RhTa7Nb7ReO40(101) surface [Cm] by r²SCAN -> surface formation energy 0.70 J m⁻²
Mg14NiSn16SiP32 [P1] by r2SCANh -> calculated band gap 0.94 eV
KCuSc2S4 [R3m] by r2SCAN+rVV10 -> volume 20.2 A^3/atom
AlHfTaN4 [P4122] by r²SCAN -> calculated smallest direct gap 0.84 eV
breithauptite (NiSb) by revTPSS -> volume 17.1 A^3/atom [lab value: volume = 17.22 Å³/atom (diffraction)]
LuBi3O6 [P21/m], element: O, temperature: 1200, vacancies: 2 by PET-MAD corrected by r2SCAN+U, by classical dynamics -> log₁₀ D*(O) (value or upper bound, 1200 K, 2% O vacancies, MD with a DFT-corrected MLIP) -5.30 cm²/s, logarithm of the oxygen ion conductivity (or its upper limit) at 1200 K with 2% vacancies on the oxygen sublattice 0.27 log₁₀ of S/cm, O diffusion activation energy E_a (2% of O sites vacant, MD with a DFT-corrected MLIP) 0.53 eV
HfZrO4 [C2/m] by HSE06 -> calculated smallest direct gap 6.43 eV
Ra9Pd6O2(3-1-21) surface [R-3] by r²SCAN -> E_vac − E_F 2.33 eV
double perovskite Sr2InSbO6 by HSE06 -> calculated smallest direct gap 3.61 eV [lab value: optical gap = 4.0 eV (roughly, leaving aside a weak absorption at lower energies, at room temperature, by diffuse reflectance, on a powder)]
LaAu3O6 [P-3m1] by r²SCAN -> volume 15.3 A^3/atom
orthorhombic SmAlO3 by HSE06 (remark: 4f levels left out) -> calculated smallest direct gap 6.37 eV
Sm6Ge2RuS14 [P3] by r²SCAN -> crystal density 5.26 g/cc, energy above the convex hull of competing phases 13 meV atom⁻¹
Gd2B5 [P21/c] by r²SCAN -> formation energy -0.62 eV per atom
Rb3Zr8W44Bi8 [P4/mmm], spin polarisation off by r2SCAN+rVV10 -> volume 22.3 A^3/atom
ZnHfO3 [R-3c] by HSE06 -> calculated band gap 5.21 eV
Y4Rh3Pt9 [I4/mmm] by r²SCAN -> crystal density 14.85 g/cc, energy above the convex hull of competing phases 25 meV atom⁻¹, atomization energy per atom 6.17 eV per atom, total DOS at the Fermi energy 0.88 per eV per atom
KSr2Ir6Si6 [Fmmm] by r²SCAN -> formation energy -0.82 eV per atom
CsPt4Ga3 [P4/mmm], face: (0 0 1) by r2SCAN+rVV10 -> {001} Wulff area fraction 46 %
CsLiAl4Sb2Te4(001) surface [I-4m2] by band alignment in G0W0 (on r2SCAN's bands) -> E_vac − E_VBM at the G0W0 level 2.69 eV, E_vac − E_CBM (G_0W_0) 0.40 eV
Li4Zn3S5 [R3m] by r²SCAN -> formation energy -1.20 eV per atom
La16TbIr15O48(101) surface [P-1] by r²SCAN (remark: may be polar) -> surface formation energy 1.41 J m⁻²
La5Sn4 [Pnma] by r²SCAN -> volume 33.7 A^3/atom [lab value: volume = 32.83 Å³/atom (diffraction)]
Fe2Cr3O12 [P21/c] by r2SCAN+U+rVV10 -> magnetic moment 0.00 μ_B/atom
Bi2NiO6 [P-31m] by r2SCAN+U -> G 52 GPa, elastic modulus (E) 138 GPa